{"formula": "In₄Se₃S", "sg": "#156", "case": "-1.2% biaxial strain in the (0001) plane", "xc": "PBE0@PBE", "calculated minimum direct band gap [eV]": 1.907}
{"formula": "Ga2AlAs3", "sg": "Imm2", "case": "+0.75% biaxial strain in the (001) plane", "xc": "HSE06@PBE", "calculated minimum direct band gap [eV]": 1.573}
{"formula": "PbZnS2", "sg": "P3m1", "case": "on the lattice of HgZnS2", "xc": "revPBE", "calculated minimum direct band gap [eV]": 1.392}
{"formula": "HfSnS₄", "case": "2D sheet", "xc": "HSE06", "calculated minimum direct band gap [eV]": 1.837}
{"formula": "RbAlH₄", "sg": "#119", "xc": "HSE06@PBE", "calculated minimum direct band gap [eV]": 5.353}
{"formula": "Al₃P₂As", "sg": "#156", "case": "+2.4% biaxial strain in the (0001) plane, other dimensions held", "xc": "SCAN", "calculated minimum direct band gap [eV]": 2.618}
{"formula": "rhombohedral barium titanate", "sg": "#160", "observed": "BaTiO3 (P4mm): smallest direct gap = 3.05 eV (298 K, optical absorption)", "xc": "GW (G0W0@PBE)", "calculated minimum direct band gap [eV]": 4.739}
{"formula": "BiGaSe₂Te", "sg": "#160", "xc": "r²SCAN+rVV10", "remark": "doubtful: the gap is so narrow that the bands may be crossed or inverted", "calculated minimum direct band gap [eV]": 0.804}
{"formula": "Li₄ZrCO₆", "sg": "#5", "case": "at 16 GPa", "xc": "HSE06", "calculated minimum direct band gap [eV]": 6.162}
{"formula": "Pd3Nb2Se8", "sg": "Pbam", "case": "-1.2% uniaxial strain along [100]", "xc": "PBEsol", "calculated minimum direct band gap [eV]": 0.531}
{"formula": "Mg₂GeSnN₄", "sg": "#7", "case": "+1% biaxial strain in the (001) plane", "xc": "HSE06@PBE", "calculated minimum direct band gap [eV]": 2.689}
{"formula": "SiGe", "sg": "#156", "case": "+2.25% shear strain between [1-100] and [0001]", "xc": "PBEsol", "calculated minimum direct band gap [eV]": 0.431}
{"formula": "BaSrHf₂O₆", "sg": "#123", "case": "+0.75% biaxial strain in the (001) plane", "xc": "HSE06@PBE", "calculated minimum direct band gap [eV]": 5.664}
{"formula": "AuBiBr₄", "sg": "#65", "xc": "HSE06", "calculated minimum direct band gap [eV]": 1.413}
{"formula": "Tl₂Ga₂SeTe₃", "sg": "#42", "case": "+1.5% uniaxial strain along [100]", "xc": "HSE06@PBE", "calculated minimum direct band gap [eV]": 0.652}
{"formula": "PbCdSTe", "sg": "#59", "xc": "B3LYP", "calculated minimum direct band gap [eV]": 1.562}
{"formula": "Cd₂Ga₂O₅", "sg": "#164", "case": "at 4 GPa", "xc": "LDA", "calculated minimum direct band gap [eV]": 0.836}
{"formula": "antiperovskite Ca₃SnO", "sg": "#221", "xc": "PBE0", "calculated minimum direct band gap [eV]": 0.785}
{"formula": "SnGe₃O₈", "sg": "#12", "case": "+1% uniaxial strain along [001], other dimensions held", "xc": "r²SCAN+rVV10", "calculated minimum direct band gap [eV]": 2.151}
{"formula": "Mg₃ZnS₂Se₂", "sg": "#139", "case": "+0.75% uniaxial strain along [100]", "xc": "HSE06@PBE", "calculated minimum direct band gap [eV]": 2.017}
{"formula": "scrutinyite-type tin dioxide", "observed": "SnO2 (Pbcn): band gap = 3.74 eV (film, optical transmission)", "xc": "PBE", "calculated minimum direct band gap [eV]": 1.105}
{"formula": "aluminum monoxycarbide (Al₂CO)", "sg": "#187", "case": "at 6 GPa", "xc": "PBE0@PBE", "calculated minimum direct band gap [eV]": 3.822}
{"formula": "cadmium sulfate (CdSO₄)", "sg": "#63", "xc": "HSE06@PBE", "calculated minimum direct band gap [eV]": 5.543}
{"formula": "yttrium orthoaluminate (YAlO₃)", "sg": "#167", "case": "+2.25% biaxial strain in the (0001) plane", "xc": "PBEsol", "calculated minimum direct band gap [eV]": 4.690}